DFT results

Formula; Symmetry; System; experiment; Functional; Remark; Result
Ru4Pd intermetallic; P-3m1; -; -; PET-OMat-S (machine-learned potential); without LO-TO splitting; ω_max(Γ) 260 1/cm
Pb3HfSn2O9 (lead hafnium tin oxide); Cmmm; at a pressure of 6 GPa; -; DFT (PBEsol); doubtful; effective mass of electrons 0.29 m₀
Ge2Ga2O5; P-3m1; -; -; DFT-LDA; -; calculated minimum direct band gap 0.891 eV
ZnIn2; I4/mcm; -; -; DFT (PBE); -; cell volume per atom 23.0 Å³ per atom
I2O5; P2_1/c; biaxial ε_∥ = +3%, (010) plane; -; r2SCAN meta-GGA; -; effective mass of electrons 0.90 m₀
Ru; Im-3m; -; Ru (P63/mmc): volume 13.57 Å³/atom (diffraction); PET-OMat-S (machine-learned potential); -; cell volume per atom 14.3 Å³ per atom
Zr2Rh4AlSb (zirconium rhodium aluminum antimonide); R-3m; -; -; DFT (PBEsol); -; near-Fermi-level density of states (DOS, window half-width ≈ 0.2 eV) 0.417 states/eV per atom
NiAl7 intermetallic; Cmmm; -; -; DFT-LDA; -; calculated bandgap 0.00 eV
tetragonal BaO2; -; biaxial ε_∥ = +1.6%, (100) plane; unstrained BaO2 (C11, I4/mmm): static permittivity 10.7 (at 2 MHz); PBE+D3(BJ); -; total (electronic + ionic) dielectric constant 17.1
LiOH; P4/nmm; (001) plane strained biaxially by +2%, remaining dimensions unchanged; -; r2SCAN+D3(BJ); -; effective mass of electrons 0.67 m₀
LaZn2Pt3; Cmmm; +0.8% uniaxial strain along [010]; -; DFT (PBEsol); -; "elastic strain energy 0.334 meV/atom; axial stress under uniaxial loading (tensile positive) 0.795 GPa"
TiNb3Co8 intermetallic; P-4m2; (001) plane strained biaxially by -1.5%, remaining dimensions unchanged; -; DFT (PBE); -; "near-Fermi-level density of states (DOS, window half-width ≈ 0.4 eV) 1.486 states/eV per atom; spin polarization near E_F -8.59 %; maximum local spin moment 0.355 μB; elastic strain energy 9.437 meV/atom; average in-plane normal stress (+ tensile, − compressive) -8.224 GPa"
GaB7N4As4; Pmm2; -; -; rev-vdW-DF2; -; calculated bandgap 0.00 eV
Ag3Sn4 intermetallic; Amm2; keeping the Ag3In4 lattice; -; MS2; -; near-Fermi-level density of states (DOS, window half-width ≈ 0.2 eV) 0.427 states/eV per atom
HfWO4 (hafnium tungsten oxide); P4/mmm; -; -; DFT (PBE); -; ΔE_f -2.34 eV atom⁻¹
BiSbSe2Te; -; 2D form, biaxial strain ε_∥ = -1%; -; DFT (PBEsol); -; E_vac − E_CBM 4.62 eV